Simulation summary

rutile ruthenium dioxide, pressure: 3 GPa
functional: PBE
mean atomic volume: 11 Å^3/atom
measured: RuO2 (P42/mnm) at ambient pressure: volume 10.46 Å³/atom (diffraction)

trigonal C1 Ti1 W1 (P3m1, trigonal)
functional: r2SCAN
lowest ω$_{opt}$(Γ) (< 0 if imaginary): 180.4 cm-1

Nowotny–Juza lithium zinc phosphide
functional: GW (G0W0@PBE)
calculated energy band gap: 1.9 eV
measured: band gap 2.04 eV (half-Heusler)

rhombohedral C2 Ge1 W1 (R3m, rhombohedral)
functional: r2SCAN
basal-plane ρλ: 13.89 10⁻¹⁶ Ω m²
ρλ along the c-axis: 22.00 10⁻¹⁶ Ω m²

trigonal Al1 Ga2 Sb3 (P3m1, trigonal)
functional: PET-OMAD-S (machine-learned potential)
mean atomic volume: 29 Å^3/atom

cubic Rh1 V3 (Pm$\bar{3}$n, cubic)
functional: PBEsol
Hill-averaged Poisson ratio: 0.293
speed of sound (longitudinal, polycrystalline): 6.937 km s⁻¹
transverse sound velocity v$_{t}$ of the polycrystalline aggregate: 3.750 km s⁻¹
Debye temperature from elastic constants: 528.0 K

ZnTe (zinc telluride)
functional: HSE06@PBE
calculated direct gap E$_{g}$,dir: 2.213 eV
measured: band gap 2.25 eV (zinc blende)

ε-titanium hydride (I4/mmm, tetragonal)
functional: PET-OMAD-S (machine-learned potential)
bulk modulus B: 139 GPa
measured: bulk modulus 142 GPa (powder, synchrotron X-ray diffraction to 90 GPa)

CuIr (P-3m1), on the lattice of RuIr
functional: r2SCAN
basal-plane ρλ: 6.680 10⁻¹⁶ Ω m²
ρλ along the c-axis: 8.844 10⁻¹⁶ Ω m²

dolomite CaMgC$_{2}$O$_{6}$
functional: r2SCAN
calculated direct gap E$_{g}$,dir: 6.166 eV

cubic BAs (F-43m), +4.5% uniaxial strain along [111]
functional: HSE06@PBE
calculated energy band gap: 1.7 eV
measured: unstrained BAs (zincblende, F-43m): band gap 1.82 eV

ceria (CeO$_{2}$), (001)-plane biaxial strain: +1.5%, cell clamped out of plane
functional: WC
remark: doubtful
CBM effective mass: 3.40 m_0

trigonal As1 Ga1 In1 N1 (P3m1, trigonal)
functional: r2SCAN
mean atomic volume: 19 Å^3/atom

rhombohedral aluminum carbide (R$\bar{3}$m, rhombohedral), pressure: 15 GPa
functional: PBEsol
remark: without LO-TO splitting
highest optical phonon frequency at Γ: 938 cm-1
measured: Al4C3 (R-3m) at ambient pressure: highest zone-centre phonon 864.4 cm⁻¹ (powder, Raman)

NiAs-type scandium monotelluride
functional: r2SCAN+rVV10
calculated energy band gap: 0.0 eV

Au (gold)
functional: LDA
calculated energy band gap: 0.0 eV
measured: band gap 0 eV (a metal, no gap)

Ruddlesden-Popper barium orthostannate (I4/mmm, tetragonal)
functional: PET-OMat-S (machine-learned potential)
mean atomic volume: 17 Å^3/atom
measured: volume 16.17 Å³/atom (diffraction)

tetragonal Al1 Cu1 Ru2 (I$\bar{4}$m2, tetragonal)
functional: SevenNet-l3i5 (machine-learned potential)
lowest ω$_{opt}$(Γ) (< 0 if imaginary): 87.17 cm-1

alpha-titanium (P6$_{3}$/mmc, hexagonal)
functional: AM05
DOS near E$_{F}$ (about ±0.2 eV): 1.067 states/eV per atom
⟨v$_{F}$⟩: 2.752 10⁵ m/s

CoTi3 (P4/mmm)
functional: PET-OMat-S (machine-learned potential)
elastic tensor component C$_{44}$: 61.07 GPa
Hill-averaged Poisson ratio: 0.323
speed of sound (longitudinal, polycrystalline): 5.919 km s⁻¹
transverse sound velocity v$_{t}$ of the polycrystalline aggregate: 3.025 km s⁻¹
Debye temperature from elastic constants: 408.8 K

ZnSe (zinc selenide), [001] axis strained uniaxially by -2.4%
functional: PBE
calculated energy band gap: 1.2 eV
measured: unstrained ZnSe (F-43m): band gap 2.7 eV (bulk)

AuCu3-type Pd$_{3}$Mg
functional: PBE
DOS near E$_{F}$ (about ±0.2 eV): 0.952 states/eV per atom
⟨v$_{F}$⟩: 3.164 10⁵ m/s

TiPtAl2 (P3m1)
functional: PET-MAD-S 1.6 (machine-learned potential)
lowest ω$_{opt}$(Γ) (< 0 if imaginary): 85.49 cm-1

AlB2-type HfB2 (P6/mmm)
functional: PBE
DOS near E$_{F}$ (about ±0.4 eV): 0.090 states/eV per atom